Measurements on O3PrV (P21/c) find an ordered moment of 1.62 μB (single crystal, for Pr, 10 K, single-crystal neutron diffraction). According to SCAN, O3PrV (space group Pm-3m, no. 221) has a largest local spin magnetic moment μ_spin of 2.170 Bohr magnetons.
At the r2SCAN level, Eu2O6SnTi (space group P4/mmm, no. 123) shows a largest local spin magnetic moment μ_spin of 6.498 Bohr magnetons.
According to PBE+U, Cr2Ge2O8Sr (space group P-3, no. 147) has a largest local spin magnetic moment μ_spin of 2.870 Bohr magnetons.
At the r2SCAN level, Ag2CrTa6O18 (space group C2/m) shows a largest local spin magnetic moment μ_spin of 1.990 Bohr magnetons.
At the PBE level, Mo2NaO4 (space group I41/amd, no. 141) shows a largest local spin magnetic moment μ_spin of 1.168 Bohr magnetons.
According to PBE, CdMnTe2 (space group Cmmm, no. 65) (+2% equibiaxial strain in (100), other strain components zero) has a largest local spin magnetic moment μ_spin of 4.100 Bohr magnetons, an E(ε) − E(0) of 7.158 meV atom⁻¹ and a mean in-plane stress (negative in compression) of 2.138 GPa.
At the PBE level, NbO4V (space group I-4m2, no. 119) (antiferromagnetic order between adjacent (110) planes) shows a largest local spin magnetic moment μ_spin of 1.199 Bohr magnetons.
At the HSE06 level, HfVN2F2 (space group Pm) shows a largest local spin magnetic moment μ_spin of 0.934 Bohr magnetons.
According to r2SCAN, Fe3Na3O8Te (space group C2/m, no. 12) has a largest local spin magnetic moment μ_spin of 3.960 Bohr magnetons.
According to PBE, Cd2Mn2Sn (space group P-4, no. 81) has a largest local spin magnetic moment μ_spin of 3.630 Bohr magnetons.
As measured, unstrained CrSBr (orthorhombic FeOCl-type, Pmmn) has an ordered moment of 3.09 μB (for Cr, 1.8 K, neutron powder diffraction). At the rev-vdW-DF2 level, CrSBr (chromium sulfide bromide) (space group Pmmn, no. 59) (+1.6% uniaxial deformation along [001]) shows a largest local spin magnetic moment μ_spin of 2.885 Bohr magnetons, an E(ε) − E(0) of 0.226 meV atom⁻¹ and a uniaxial stress σ (positive in tension) of 0.315 GPa.
According to LDA+U, ilmenite-type manganese metastannate has a largest local spin magnetic moment μ_spin of 4.609 Bohr magnetons.
When unstrained AlCr4CuS8 (F-43m) is measured, the ordered moment is 2.2 μB (for Cr, 2 K, powder neutron diffraction). According to PBE, AlCr4CuS8 (space group F-43m, no. 216) (biaxial ε_∥ = -0.75%, (001) plane) has a largest local spin magnetic moment μ_spin of 2.656 Bohr magnetons, an E(ε) − E(0) of 0.910 meV atom⁻¹ and a mean in-plane stress (negative in compression) of -1.100 GPa.
According to LAK, CaCrLu2O6 (space group R-3, no. 148) has a largest local spin magnetic moment μ_spin of 2.061 Bohr magnetons.
At the PBE+D3(BJ) level, AsClV (space group Amm2, no. 38) (biaxial ε_∥ = -1.5%, (100) plane) (remark: doubtful) shows a largest local spin magnetic moment μ_spin of 0.852 Bohr magnetons.
According to r2SCAN, AlCoF6K (space group Imma, no. 74) has a largest local spin magnetic moment μ_spin of 2.770 Bohr magnetons.
According to AM05+U, MnAl2Te4 (space group Fmm2) (-2.4% biaxial strain in the (001) plane, other dimensions held) has a largest local spin magnetic moment μ_spin of 4.471 Bohr magnetons.
At the r2SCAN level, CaFeO4V (space group Pnma, no. 62) shows a largest local spin magnetic moment μ_spin of 4.040 Bohr magnetons.
In experiments on MnO2 (P42/mnm), the ordered moment is 2.34 μB (for Mn). According to HSE06, MnO2 (manganese dioxide) (space group P42nm, no. 102) has a largest local spin magnetic moment μ_spin of 2.904 Bohr magnetons.
According to HSEsol, spinel CdCr2Se4 (space group Fd-3m) has a largest local spin magnetic moment μ_spin of 2.982 Bohr magnetons.
According to r2SCAN, MnSe (manganese selenide) (space group R-3m, no. 166) has a largest local spin magnetic moment μ_spin of 4.198 Bohr magnetons.
According to r2SCAN, elpasolite F6FeK2Na has a largest local spin magnetic moment μ_spin of 4.280 Bohr magnetons.
When Al2CeGa2 (I4/mmm) is measured, the ordered moment is 1.2 μB (for Ce). According to PBE, Al2CeGa2 (space group I4/mmm, no. 139) has a largest local spin magnetic moment μ_spin of 0.659 Bohr magnetons.
Experiment gives unstrained Cr2O3 (corundum, R-3c) an ordered moment of 2.76 μB (for Cr). At the r2SCAN level, α-chromia (biaxial ε_∥ = +2%, (10-10) plane) shows a largest local spin magnetic moment μ_spin of 2.808 Bohr magnetons, an E(ε) − E(0) of 8.966 meV atom⁻¹ and a mean in-plane stress (negative in compression) of 7.629 GPa.
At the PBEsol level, CoF4Mg (space group Cmmm, no. 65) shows a largest local spin magnetic moment μ_spin of 2.627 Bohr magnetons.
At the r2SCAN level, AgFeO4P (space group P21/c, no. 14) shows a largest local spin magnetic moment μ_spin of 3.630 Bohr magnetons.
At the rSCAN level, Li2MnF6 (lithium hexafluoromanganate(IV)) (space group P-3m1, no. 164) shows a largest local spin magnetic moment μ_spin of 2.799 Bohr magnetons.
At the PBE level, Gd2O3 (gadolinium oxide) (space group P6/mmm, no. 191) shows a largest local spin magnetic moment μ_spin of 6.777 Bohr magnetons.
According to HSE06, VSnTe4 (space group P3m1) (spins alternating (10-10) planes) has a largest local spin magnetic moment μ_spin of 1.927 Bohr magnetons.
In experiments on CuF2 (P21/c), the ordered moment is 0.75 μB (for Cu, at 1.9 K, by neutron diffraction, on a powder). According to LDA+U, CuF2 (space group Pbca) has a largest local spin magnetic moment μ_spin of 0.775 Bohr magnetons.
As measured, unstrained La2LiO6Ru (P21/c) has an ordered moment of 2.2 μB (for Ru, give or take 0.2, by neutron diffraction). At the PBE level, double perovskite La2LiO6Ru (-0.75% uniaxial deformation along [010]) (remark: not the ground state) shows a largest local spin magnetic moment μ_spin of 1.476 Bohr magnetons, an E(ε) − E(0) of 0.166 meV atom⁻¹ and a uniaxial stress σ (positive in tension) of -0.554 GPa.
According to rVV10, Hf3VS8 (space group P-3m1) (+2% biaxial strain in the (0001) plane, other dimensions held) has a largest local spin magnetic moment μ_spin of 1.190 Bohr magnetons, an E(ε) − E(0) of 8.092 meV atom⁻¹ and a mean in-plane stress (negative in compression) of 2.873 GPa.